## ordered In0.8Al0.2N (space group Cm), -1.5% biaxial strain in the (001) plane, other dimensions held
DFT-r2SCAN results
average distance from each atom to its closest neighbor: 2.034 Å
minimum distance from In to its nearest neighbors: 2.126 Å
longest In bond length in the first coordination shell: 2.171 Å

## ordered Mg2Sc3Hf0.5Zr0.5 (space group I4/mmm), -2% biaxial strain in the (001) plane
HISS results
DOS near E_F (about ±0.4 eV): 0.678 states/eV per atom
average in-plane normal stress (+ tensile, − compressive): -1.098 GPa

## HoSeH (space group P-6m2)
BEEF-vdW results
remark: not the ground state
magnetic moment per atom: 1.3 Bohr magnetons per atom

## C14H4F6N4 (space group P-1)
DD-RSH-CAM results
theoretical energy band gap: 5.1 eV

## V15Co (space group Cmmm)
SevenNet-0 (machine-learned potential) results
remark: doubtful: it relaxed to a cell whose proportions differ from the given one's by over 8%; without LO-TO splitting
top zone-centre optical mode: 228 cm-1

## Ti5Hf (space group Amm2)
DFT (LDA) results
remark: doubtful: it includes the strain energy of another functional's geometry
formation energy from the elements: 0.1 eV per atom

## CoPd4 (space group I4/m), spins alternating (110) planes
DFT-r2SCAN results
remark: doubtful: it includes the strain energy of another functional's geometry
E − E(FM start): 297.2 meV per Co atom

## C12H16Cl2CuN4O2 (space group P-1)
HSE06+D3(BJ) results
magnetic moment per atom: 0.0 Bohr magnetons per atom

## SrCuSe2 (space group Cmcm), +2.4% biaxial strain in the (001) plane
SevenNet-l3i5 (machine-learned potential) results
strain-induced change in total energy: 6.008 meV/atom
average in-plane normal stress (+ tensile, − compressive): 1.414 GPa

## Sn2PbCdSe4 (space group Cmmm)
vdW-DF-cx results
lowest zone-center optical phonon frequency (negative if imaginary): 33.50 cm-1

## Ba3Sc2Cr2As2O5 (space group I4/mmm)
SOGGA results
magnetic moment per atom: 0.0 Bohr magnetons per atom

## Pb5SnS3Te3 (space group P3m1)
r²SCANh results
theoretical energy band gap: 1.0 eV

## FrAg2CuS2 (space group C2/m)
GAM results
m_e*: 0.52 mₑ

## ordered Sn0.25Si0.75O2 (space group C2)
DFT-PBEsol results
formation energy from the elements: -2.5 eV per atom

## MgMo5Se8 (space group F-43m)
GFN1-xTB (tight binding) results
volume per atom: 23 Å³ per atom

## MgNi2O4 (space group I41/a), spins alternating (001) planes
DFT-PBEsol results
DOS near E_F (about ±0.4 eV): 0.399 states/eV per atom
max. atomic spin moment m_s: 0.719 μB
total energy relative to the FM-initialised calculation: 14.99 meV per Ni atom

## Y2TaCo2 (space group Immm), +1.5% biaxial strain in the (001) plane
DFT-r2SCAN results
a: 3.868 Å
b-axis length: 5.567 Å
c: 9.048 Å
mass density: 8.124 g/cm^3
average distance from each atom to its closest neighbor: 2.655 Å
minimum distance from Ta to its nearest neighbors: 2.483 Å

## Mg2FeH6 (space group Fm-3m)
DFT-PBEsol results
theoretical direct band gap: 1.810 eV

## GeBi2Se4 (space group R-3m)
PET-OMat-S (machine-learned potential) results
G_H: 10.89 GPa
Hill Young's modulus E_H: 29.78 GPa
elastic stiffness coefficient c11: 64.85 GPa
elastic stiffness coefficient c12: 33.43 GPa
elastic stiffness coefficient c13: 28.98 GPa
elastic stiffness coefficient c33: 38.41 GPa

## Br (space group Immm)
rev-vdW-DF2 results
volume per atom: 30 Å³ per atom
expt.: Br (Cmce): volume = 32.25 Å³/atom (80 K, diffraction)

## Fr2KInCl6 (space group Fm-3m)
DFT-PBEsol results
m_e*: 0.48 mₑ

## EuAu3Ga (space group I4mm)
MACE-MPA-0 (machine-learned potential) results
remark: doubtful: it relaxed to a cell whose proportions differ from the given one's by over 8%; without LO-TO splitting
top zone-centre optical mode: 204 cm-1

## C4H4N8O2 (space group P21/c), at 3 GPa
r²SCAN+D3(BJ) results
lowest zone-center optical phonon frequency (negative if imaginary): 68.08 cm-1

## cubic double perovskite Sr2AlTaO6, -1% uniaxial strain along [110]
DFT-HSE06 results
theoretical energy band gap: 4.7 eV